{"formula": "tetragonal Mo5Si3", "xc": "optB88-vdW", "net magnetization [μB/atom]": 0.00}
{"formula": "CrF2", "sg": "P21/c, No. 14", "xc": "revPBE", "remark": "in its own antiferromagnetic order", "net magnetization [μB/atom]": 0.00}
{"formula": "barringerite (Fe2P)", "xc": "r²SCAN+rVV10", "net magnetization [μB/atom]": 1.04, "lab value": "net moment 0.98 μB/atom (by magnetisation measurements, on a single crystal)"}
{"formula": "CuB2O4", "sg": "I-42d", "xc": "PBE0", "net magnetization [μB/atom]": 0.10}
{"formula": "B2 FeTi", "xc": "r2SCAN", "net magnetization [μB/atom]": 0.00}
{"formula": "UB4", "sg": "P4/mbm", "xc": "revPBE+D3", "net magnetization [μB/atom]": 0.00}
{"formula": "Mo2N", "sg": "I41/amd", "xc": "BEEF-vdW", "net magnetization [μB/atom]": 0.00}
{"formula": "HfInPd2", "sg": "Fm-3m, No. 225", "xc": "vdW-DF-cx", "net magnetization [μB/atom]": 0.00}
{"formula": "shandite-type Co3S2Sn2", "xc": "HSE06+D3", "net magnetization [μB/atom]": 0.43, "lab value": "saturation moment per atom 0.12 μB (shandite, single crystal, 5 K, VSM hysteresis loop with fit)"}
{"formula": "A15 SnV3", "xc": "AM05", "net magnetization [μB/atom]": 0.00}
{"formula": "CaCu5-type LaNi5", "xc": "rVV10", "net magnetization [μB/atom]": 0.24}
{"formula": "L12 FePt3", "sg": "Pm-3m, No. 221", "xc": "RPBE", "remark": "in its own antiferromagnetic order", "net magnetization [μB/atom]": 0.00, "lab value": "Fe0.25Pt0.75 (alloy, Fm-3m): saturation moment per atom 0.94 μB (4.2 K, magnetization)"}